Simulation summary

formula	symmetry	case	method	remark	calculated band gap [eV]	measured
C4H5BrN2O	P-1, #2	biaxial ε∥ = -2%, (001) plane	HSE06+D3	-	5.12	-
BaTa2Se2S4	Cm, #8	-	GGA-PBEsol	-	0.92	-
Li2NiBr5	Cm, #8	(010) plane strained biaxially by +1.6%, remaining dimensions unchanged	HSE12	doubtful: the step to a band edge, which was taken from another method's bands, may not hold here	0.94	-
ordered NiMo0.75W0.25S4	C2, #5	-	HSE	-	0.00	-
Hf2InO	P63/mmc	-	TPSS	-	0.00	-
Y2CoPdC	P4/mmm, #123	biaxial ε∥ = -1%, (001) plane	HSE	-	0.00	-
Cs3KRb2O6	Imm2, #44	biaxial ε∥ = +2.4%, (001) plane	HSE	-	3.06	-
ordered Hf0.5Ti0.5Se2	C2, #5	-	rVV10	doubtful: the gap is so narrow that the bands may be crossed or inverted	0.10	-
Hf2IrSi2	P4/mbm, #127	-	GGA-PBEsol	-	0.00	-
ordered Ba0.5Sr0.5In2O4	Pm, #6	at 4 gigapascals	DD-RSH-CAM	-	4.93	-
ordered In0.2Ga0.6Al0.2Sb	Cm, #8	uniaxial strain ∥ [1-100]: +3%	LAK	-	0.22	-
CoAu2Cu3Sn6	P3m1, #156	-	v2-sregTM	-	0.00	-
Pt2Tl3	P-3m1, #164	-	r²SCAN	-	0.00	-
ReWCr10	P-1, #2	biaxial ε∥ = +2%, (001) plane	HSEsol	-	0.00	-
CO2	R-3c, #167	-	HSE06+D3	-	8.38	-
beta-SbO2	C2/c, #15	-	HSE	-	3.39	SbO2 (Pna21): band gap = 3.26 eV (powder, UV-vis absorption at room temperature)